Simulation summary

Task: estimate the MACE-MPA-0+D3(BJ) (machine-learned potential) result for a sheet of HgZnCl4 (+1.5% uniaxial strain in its plane, at right angles to a shortest lattice vector).
Answer: elastic strain energy 0.461 meV atom⁻¹ and uniaxial stress (tension positive) 0.235 N/m

Task: estimate the DFT-PBE result for LaIrGe3 (space group I4mm, No. 107).
Answer: min. optical phonon freq. at Γ (imag. as negative) 87.81 cm-1

Q: What does PET-MAD-S 1.6 (machine-learned potential) give for ZrTi2N3 (space group I4/mmm, No. 139) (-1% equibiaxial strain in (001))?
A: The elastic strain energy is 3.988 meV atom⁻¹ and the average of the two in-plane principal stresses (tension taken as positive) is -6.214 GPa.

Task: estimate the MACE-MPA-0 (machine-learned potential) result for rutile-type VF2.
Answer: V/N 13 Å^3/atom
Measurements on it find a volume of 12.44 Å³/atom (diffraction).